First-principles data

With HSE06, we obtain for willemite-type Zn<sub>2</sub>GeO<sub>4</sub> a theoretical smallest valence-to-conduction band gap at the same k-point of 4.045 eV. When it is measured, the band gap is 4.68 eV. With PBEsol+DMFT, we obtain for orthorhombic PdIr<sub>3</sub>Mn [Imm2] (constrained to the MnCo<sub>3</sub>Pd lattice) a maximum long-time d-shell magnetic moment in the paramagnetic phase of 0.622 μ_B, a largest instantaneous d-shell magnetic moment of 2.051 μ_B and an effective mass enhancement of 1.300. Calculations on cubic GaNiPdSc [F-43m] with LDA yield a heat of formation of -0.74 eV per atom. Calculations on Zr<sub>2</sub>Lu<sub>2</sub>O<sub>7</sub> pyrochlore with r2SCAN yield an a-axis lattice constant of 10.41 Å, a mass density of 7.584 g/cm3 and a mean nearest-neighbor separation of 2.126 Å. Calculations on monoclinic ReW<sub>2</sub>S<sub>4</sub>Se<sub>2</sub> [Cm] (under 4 GPa pressure) with BEEF-vdW yield a N(E) within ~0.2 eV of E<sub>F</sub> of 0.478 states/eV per atom. Calculations on tetragonal Ga<sub>4</sub>InHgSe<sub>8</sub> [P-42m] (+1% biaxial strain in (001), no Poisson relaxation) with LDA yield a N(E) within ~0.4 eV of E<sub>F</sub> of 0.258 states/eV per atom. With HSE06, we obtain for cubic Cu<sub>5</sub>La [F-43m] a N(E) within ~0.2 eV of E<sub>F</sub> of 0.384 states/eV per atom. Calculations on wurtz-stannite FeCu<sub>2</sub>SiS<sub>4</sub> (parallel spins) with PBEsol yield a maximum local spin moment of 3.069 μ_B. Experimentally, FeCu2SiS4 (Pmn21) has an ordered moment of 2.9 μB (for Fe, 2 K, neutron powder diffraction).